DFT-LDA predicts that MnLi2Sn [Fm-3m, No. 225] (remark: without LO-TO splitting) has a highest optical phonon frequency at Γ of 410 1/cm.
GGA-PBE predicts that GaAlAsSb [P3m1, No. 156] (remark: without LO-TO splitting) has a highest optical phonon frequency at Γ of 311 1/cm.
PBE+D4 gives CdI2-type MgI2 [P-3m1] (remark: without LO-TO splitting) a highest optical phonon frequency at Γ of 265 1/cm.
PBE+D3(BJ) predicts that 1T-SnSSe (at 4 GPa) (remark: without LO-TO splitting) has a highest optical phonon frequency at Γ of 314 1/cm.
PET-OMat-S (machine-learned potential) predicts that Si3GeGa2 [F222] (remark: without LO-TO splitting) has a highest optical phonon frequency at Γ of 312 1/cm.
GGA-PBEsol predicts that CoAgAl2 [P4/mmm, No. 123] (remark: without LO-TO splitting) has a highest optical phonon frequency at Γ of 356 1/cm.
GGA-PBEsol gives 2H-CuInO2 [P63/mmc, No. 194] ([0001] axis strained uniaxially by +2%) (remark: without LO-TO splitting) a highest optical phonon frequency at Γ of 681 1/cm. In the lab, unstrained CuInO2 (3-layer polytype, R-3m) shows a highest zone-centre phonon of 678 cm⁻¹ (powder, Raman).
GGA-PBE gives Ge2SSe [R-3m] (remark: without LO-TO splitting) a highest optical phonon frequency at Γ of 192 1/cm.
PET-OMAD-S (machine-learned potential) gives B2 AuZn (remark: without LO-TO splitting) a highest optical phonon frequency at Γ of 143 1/cm.
GGA-PBEsol gives 3R-CaSi2 ((0001) plane strained biaxially by +1.2%) (remark: without LO-TO splitting) a highest optical phonon frequency at Γ of 405 1/cm. In the lab, unstrained CaSi2 (layered Zintl phase, R-3m) shows a highest zone-centre phonon of 415 cm⁻¹ (powder, Raman spectroscopy).
PET-MAD-S 1.6 (machine-learned potential) predicts that CGeSi4 [Imm2] (remark: without LO-TO splitting) has a highest optical phonon frequency at Γ of 615 1/cm.
GGA-PBEsol gives Cd3MgS2Se2 [Cmm2, No. 35] (remark: without LO-TO splitting) a highest optical phonon frequency at Γ of 327 1/cm.
DFT-LDA predicts that CoSe [P63/mmc, No. 194] (remark: without LO-TO splitting) has a highest optical phonon frequency at Γ of 254 1/cm.
PET-OMAD-S+D3(BJ) (machine-learned potential) gives WMoS4 [P-6m2] (-2% uniaxial strain along [11-20]) (remark: without LO-TO splitting) a highest optical phonon frequency at Γ of 474 1/cm.
GGA-PBE predicts that CsBa2AsCl2 [P-6m2, No. 187] (uniaxial [11-20] strain of +2.25%, laterally clamped) (remark: without LO-TO splitting) has a highest optical phonon frequency at Γ of 156 1/cm.
PET-OMat-S (machine-learned potential) gives RhCo [Pm] (remark: without LO-TO splitting) a highest optical phonon frequency at Γ of 256 1/cm.
r2SCAN+rVV10 gives TiS2 [P-3m1, No. 164] ((0001) plane strained biaxially by +2%) (remark: without LO-TO splitting) a highest optical phonon frequency at Γ of 361 1/cm.
revPBE+D3(BJ) gives In2S3 [R-3c] (remark: without LO-TO splitting) a highest optical phonon frequency at Γ of 353 1/cm. Experimentally, In2S3 (beta, I41/amd) has a highest zone-centre phonon of 368 cm⁻¹ (300 K, Raman).
MACE-MPA-0 (machine-learned potential) gives LuIn2GaO6 [R3, No. 146] (remark: without LO-TO splitting) a highest optical phonon frequency at Γ of 605 1/cm.
PET-MAD-S 1.6 (machine-learned potential) predicts that Zr2TiPdSi4 [Pm, No. 6] (remark: without LO-TO splitting) has a highest optical phonon frequency at Γ of 434 1/cm.
GGA-PBE predicts that Ga [Cmce, No. 64] (remark: without LO-TO splitting) has a highest optical phonon frequency at Γ of 219 1/cm. In experiments on it, the highest zone-centre phonon is 246 cm⁻¹ (Raman scattering).
vdW-DF-cx predicts that CdCl2-type CoCl2 ([11-20] axis strained uniaxially by +0.8%) (remark: without LO-TO splitting) has a highest optical phonon frequency at Γ of 277 1/cm.
PET-MAD-S 1.6+D3(BJ) (machine-learned potential) predicts that SiSe2 [Ibam, No. 72] (keeping the SiS2 lattice) (remark: without LO-TO splitting) has a highest optical phonon frequency at Γ of 535 1/cm. In the lab, unstrained SiSe2 (bulk chain structure of edge-sharing tetrahedra, Ibam) shows a highest zone-centre phonon of 515 cm⁻¹ (Raman).
PET-MAD-S 1.6 (machine-learned potential) gives Ga8P3As3Sb2 [Pm, No. 6] (remark: without LO-TO splitting) a highest optical phonon frequency at Γ of 360 1/cm.